Computed values

HSE12 predicts that Mg_Zn (site 1 of 3) in ordered Hg0.4Zn0.6Se0.6Te0.4 in Cm (1/9 substitution) has a calculated width of the largest electronic gap close to E_F of 1.127 eV and a calculated E_gap (HOMO-LUMO) of 1.127 eV. HSE06 hybrid DFT gives Ag13Al2Ga11O26 in P-1 (dopants on nearby sites) a calculated width of the largest electronic gap close to E_F of 2.161 eV, a calculated E_gap (HOMO-LUMO) of 2.161 eV and an E(pair) − E(isolated defects) of -0.015 eV. HSE06 hybrid DFT gives Sn substituting for Sb in Na2ScSbSe4 in P2/m (1 in 4) a calculated width of the largest electronic gap close to E_F of 1.259 eV and a calculated E_gap (HOMO-LUMO) of 0.000 eV. HSE06 hybrid DFT gives neutral Vac_Cl in Cs2SnCl6 in P-3m1 (27 atoms per supercell) a calculated width of the largest electronic gap close to E_F of 2.210 eV, a calculated E_gap (HOMO-LUMO) of 1.208 eV, a total spin magnetic moment of the cell of 1 μB and a highest spin moment of any atom of 0.248 μB. In the lab, undoped Cs2SnCl6 (Fm-3m) shows an optical gap of 4.53 eV (powder, diffuse reflectance). HSE06 hybrid DFT predicts that rhombohedral perovskite LaGaO3 has a calculated width of the largest electronic gap close to E_F of 5.471 eV and a calculated E_gap (HOMO-LUMO) of 5.471 eV. In the lab, LaGaO3 (orthorhombic perovskite, Pnma) shows a band gap of 4.4 eV. r2SCAN+D4 predicts that LiSbS2 in R-3 has a calculated width of the largest electronic gap close to E_F of 1.479 eV and a calculated E_gap (HOMO-LUMO) of 1.479 eV. HSE12s predicts that Cd3Zn3S4Te2 in P3m1 has a calculated width of the largest electronic gap close to E_F of 1.362 eV and a calculated E_gap (HOMO-LUMO) of 1.362 eV. HSE06 hybrid DFT gives MgCdZnSe3 in P6_3mc a calculated width of the largest electronic gap close to E_F of 2.123 eV and a calculated E_gap (HOMO-LUMO) of 2.123 eV.